DFT results

| Compound | Space group | Case | Functional | Result | observed |
|---|---|---|---|---|---|
| CaGe2 (calcium digermanide) | P-3m1 | - | PET-OMAD-S (machine-learned potential) | volume 22 Å³ per atom | - |
| wolframite-type ScTaO4 | P2/c | - | DFT-r2SCAN | shortest distance between two atoms 1.891 Å | - |
| cubic barium zirconate | Pm-3m | As_O, with 16.7% arsenic | DFT (LDA) | theoretical widest gap near the Fermi level 0.523 eV; theoretical gap between filled and empty levels 0.000 eV | undoped BaZrO3 (perovskite, Pm-3m): band gap 5.0 eV (powder, optical spectroscopy) |
| Mo2S3Se | P-6m2 | Nb_Mo (site 1 of 3), substituted fraction x = 1/12 | PBE+D3(BJ) | lattice constant a 3.194 Å; lattice constant c 24.30 Å; mean distance from the doped site to its 6 nearest neighbours 2.490 Å; change in volume per atom 0.233 % | - |
| Ti2MoSi6 | C222 | Fe substituting for Mo, 1 in 4 | PET-OMat-S (machine-learned potential) | substitution energy 1.4 eV | - |
| HInO2 | Pmn2_1 | - | HSE06@PBE | theoretical band gap 3.6 eV | optical gap 3.7 eV (at an unstated temperature, by diffuse reflectance, on a powder) |
| AlNiY | P-62m | - | WC | density of states within about 0.2 eV of the Fermi level 0.775 states/eV per atom | - |
| BiSbSeTe2 | P1 | - | PBE+D3(BJ) | lattice constant a 4.246 Å; lattice constant b 7.355 Å; lattice constant c 10.22 Å | - |